DFT results

We ran r2SCAN+SOC on Au2YGe2 (I4/mmm) (at p = 9 GPa) and found that its volume per atom is 18.3 Å³/atom.
We ran PBEsol on TiZrBa2N4 (P4mm) (biaxially strained by -1.2% in the (001) plane) and found that its volume per atom is 16.5 Å³/atom.
When AlGaMgSeSTe2 (P1) (biaxially strained by +0.5% in the (010) plane) is calculated with PBEsol, the volume per atom is 27.6 Å³/atom.
We ran SevenNet-l3i5 (machine-learned potential) on BaLaNi2Sb2 (P-3m1) and found that its volume per atom is 25.8 Å³/atom.
We ran MACE-MPA-0 (machine-learned potential) on BiSb3S4O4 (Amm2) and found that its volume per atom is 17.9 Å³/atom.
When Ru2YSrGe2 (P4mm) is calculated with r2SCAN, the volume per atom is 21.8 Å³/atom.
When Ag2GaBTeSe3 (P1) is calculated with PBEsol+D3, the volume per atom is 22.1 Å³/atom.
When Ti5S2Se6Te2 (P3m1) (biaxially strained by +1% in the (0001) plane) is calculated with rVV10, the volume per atom is 23.4 Å³/atom.
When SnGe12Si3 (P3m1) is calculated with HISS, the volume per atom is 22.6 Å³/atom.
When SnInMg6 (P4/mmm) is calculated with SevenNet-l3i5 (machine-learned potential), the volume per atom is 22.7 Å³/atom.
We ran MS0 on Ga2Au2MgSr (P-3m1) and found that its volume per atom is 21.3 Å³/atom.
When Ir2AsPO8 (Imm2) is calculated with vdW-DF-cx (remark: doubtful: the cell isn't fully relaxed), the volume per atom is 10.3 Å³/atom.
When SnPbCdSe2Te (Imm2) is calculated with PBEsol (remark: doubtful: it relaxed to a cell whose proportions differ from the given one's by over 8%), the volume per atom is 27.3 Å³/atom.
We ran r2SCAN on CsHgInBr6 (P312) and found that its volume per atom is 40.2 Å³/atom.
We ran PBEsol on InGaAl2N4 (Amm2) and found that its volume per atom is 11.9 Å³/atom.
We ran HSE06 on barium zirconium sulfide (Cmmm) and found that its volume per atom is 25.4 Å³/atom.
We ran PBEsol on In5Li (P4/mmm) and found that its volume per atom is 23.5 Å³/atom.
When Rb2BaMgSb2 (P-4m2) is calculated with PBEsol, the volume per atom is 40.8 Å³/atom.
When Al2In3SbS6 (C2/m) is calculated with HSE06, the volume per atom is 22.0 Å³/atom.
We ran SCAN+rVV10 on Mg4PbSeTe4 (I4/mmm) and found that its volume per atom is 26.6 Å³/atom.
When InCo2Ti (Fm-3m) is calculated with PBEsol, the volume per atom is 13.4 Å³/atom.
We ran AM05 on Ba2PbSiSe6 (C2) and found that its volume per atom is 31.3 Å³/atom.
When WTaS2Te2 (P3m1) is calculated with BEEF-vdW, the volume per atom is 23.9 Å³/atom.
We ran PET-MAD-S 1.6 (machine-learned potential) on Ga4AuAg5Ca2 (Immm) and found that its volume per atom is 19.4 Å³/atom.
When Al4IrSrSi2 (P4/mmm) is calculated with r2SCAN+SOC, the volume per atom is 18.5 Å³/atom.
We ran r2SCAN on Ge3Si5C8 (P3m1) and found that its volume per atom is 10.9 Å³/atom.
We ran HISS on Zn4Ag2Au4SrBa (C2/m) and found that its volume per atom is 21.8 Å³/atom.
We ran rVV10 on CdNbCl4 (C2/m) and found that its volume per atom is 26.1 Å³/atom.
We ran r2SCAN on In4AgNi (P4/mmm) (at p = 3 GPa) and found that its volume per atom is 20.8 Å³/atom.
We ran BLYP on magnesium orthosilicate (Cmc2_1) (at p = 20 GPa) and found that its volume per atom is 8.4 Å³/atom. In the lab, Mg2SiO4 (Pnma) at ambient pressure shows a volume of 10.33 Å³/atom (298 K, diffraction).
When KLi2As (R3m) is calculated with PBEsol, the volume per atom is 25.0 Å³/atom.
When Pb2AcLiSe4 (I4/mmm) is calculated with r2SCAN, the volume per atom is 29.1 Å³/atom.